PBE run on SiSn (space group C222) finished: formation energy from the elements = 0.31 eV atom⁻¹
PBEsol run on Al3Fe3S4O4 (space group R3m) finished: DOS within ~0.4 eV of E_F = 0.480 states/eV per atom, spin polarisation in the vicinity of the Fermi level = -19.19 %, max. atomic spin moment m_s = 3.081 Bohr magnetons
rigid-ion Morse (force field) run on ZrGe2SiO8 (space group P3) finished: volume per atom = 21.9 Å³/atom
r2SCAN run on Zr2SrBaO6 (space group Amm2) (remark: doubtful) finished: directionally averaged hole effective mass (harmonic mean) = 1.321 m_0
PBE+D3(BJ) run on AlB3N4 (space group P-6m2), at 6 GPa finished: volume per atom = 9.1 Å³/atom
MACE-MPA-0 (machine-learned potential) run on KFeCl3 (space group Pnma), -1.5% biaxial strain in the (010) plane finished: volume per atom = 24.6 Å³/atom [measured: unstrained KFeCl3 (Pnma): volume 23.70 Å³/atom (diffraction)]
PBEsol run on Sn2GeSiO8 (space group Pm), +1.5% biaxial strain in the (001) plane finished: directionally averaged hole effective mass (harmonic mean) = 1.522 m_0, strain energy = 4.114 meV/atom, average in-plane stress (tensile positive) = 4.492 GPa
GFN1-xTB (tight binding) run on Mo2W2S5Se3, two-dimensional crystal, uniaxially strained in-plane by +1.2%, normal to a shortest lattice vector finished: directionally averaged hole effective mass (harmonic mean) = 1.407 m_0, strain energy = 1.249 meV/atom, 2D uniaxial stress σ (positive in tension) = 1.069 N/m
PBE run on Y2O3 (space group P-4m2) finished: calculated band gap E_g = 1.69 eV [measured: Y2O3 (Ia-3): band gap 5.6 eV (approximate value)]
PBE run on Sn3STe2 (space group P-3m1) finished: Hill shear modulus = 26.80 GPa, VRH-averaged elastic modulus E = 66.81 GPa, single-crystal elastic constant C11 = 77.91 GPa, single-crystal elastic constant C12 = 23.45 GPa, single-crystal elastic constant C13 = 32.30 GPa, single-crystal elastic constant C33 = 63.55 GPa
LDA run on AlSbSeTe2 (space group R3m) finished: formation energy from the elements = -0.34 eV atom⁻¹
PBE run on Ga3AsSb2 (space group Imm2) finished: volume per atom = 27.8 Å³/atom
PBE run on Rh6ScC2S2 (space group Pm), ε_biax = +2% in the (100) plane finished: DOS within ~0.4 eV of E_F = 0.642 states/eV per atom, strain energy = 4.939 meV/atom, average in-plane stress (tensile positive) = 2.581 GPa
PBE run on LaP5 (space group P21/m), ε_biax = +1.5% in the (001) plane (remark: doubtful: this method may have relaxed the cell to another structure than the given one) finished: strain energy = 2.187 meV/atom, average in-plane stress (tensile positive) = 1.020 GPa
PBEsol run on ScTaO4 (space group P-4m2) finished: formation energy from the elements = -3.17 eV atom⁻¹
r2SCAN+rVV10 run on Pb6C5Ge (space group P3m1) finished: ρ_calc = 9.341 g/cm³, average nearest-neighbour interatomic distance = 2.325 angstrom, a = 3.816 angstrom, unit-cell parameter c = 19.39 angstrom, first-shell ⟨d⟩ at the Pb site = 2.315 angstrom
PBEsol run on CdMnO3 (space group I4/mcm) (remark: doubtful: the gap is so narrow that the bands may be inverted) finished: conduction-band effective mass = 0.46 m_0
GFN1-xTB (tight binding) run on Ni4CoSi10 (space group R-3m), uniaxial strain ∥ [0001]: -3%, transverse dimensions constant finished: strain energy = 6.294 meV/atom, uniaxial normal stress (compression negative) = -5.083 GPa
CHGNet 0.3.0 (machine-learned potential) run on RuTaS4 (space group P21/c), under an applied pressure of 15 GPa finished: volume per atom = 15.1 Å³/atom
PBE0 run on thiospinel Cr2ZnS4, uniaxially strained by -0.5% along [001] finished: max. atomic spin moment m_s = 2.834 Bohr magnetons
r2SCAN run on cubic TiPbO3, input space group Pmmm, No. 47 finished: total-energy difference E − E_Pm-3m = 0.00 meV/atom
PBEsol run on Sn5SiGe6 (space group P3m1), ε_biax = +3% in the (11-20) plane, all other strains zero (remark: doubtful) finished: strain energy = 17.80 meV/atom
LDA run on HgPbSe2 (space group P-4m2), constrained to the CdHgSe2 lattice finished: calculated band gap E_g = 0.00 eV
MACE-MPA-0 (machine-learned potential) run on BiAgS2 (space group R-3m) finished: lowest optical phonon frequency at Γ (imaginary shown as negative) = 52.87 1/cm
PW91 run on AlGaP2 (space group P3m1), under an applied pressure of 2 GPa finished: volume per atom = 20.6 Å³/atom
PBE+D3(BJ) run on Ti2Sn2S7Se (space group P3m1) finished: volume per atom = 20.8 Å³/atom
revPBE run on Ti2CaSr2O7 (space group I4mm), ε_biax = +0.75% in the (100) plane finished: directionally averaged hole effective mass (harmonic mean) = 1.394 m_0
r2SCAN run on anduoite (RuAs2) finished: calculated lowest direct bandgap = 0.945 eV
PBE+U run on CrPd2AgO4 (space group C2/c) finished: volume per atom = 13.4 Å³/atom
PBEsol run on NbTa2PO10 (space group Pmm2) finished: a = 3.647 angstrom, unit-cell edge length b = 7.245 angstrom, unit-cell parameter c = 6.033 angstrom, ρ_calc = 6.726 g/cm³, average nearest-neighbour interatomic distance = 1.802 angstrom
GLLB-SC run on GaSe, two-dimensional crystal, +1.5% uniaxial strain along the shortest lattice vector, other dimensions fixed finished: conduction-band effective mass = 0.17 m_0
PET-MAD-S 1.6+D3(BJ) (machine-learned potential) run on 1T-HfSe2 (space group P-3m1), +0.8% uniaxial strain along [11-20] finished: strain energy = 0.517 meV/atom, uniaxial normal stress (compression negative) = 0.839 GPa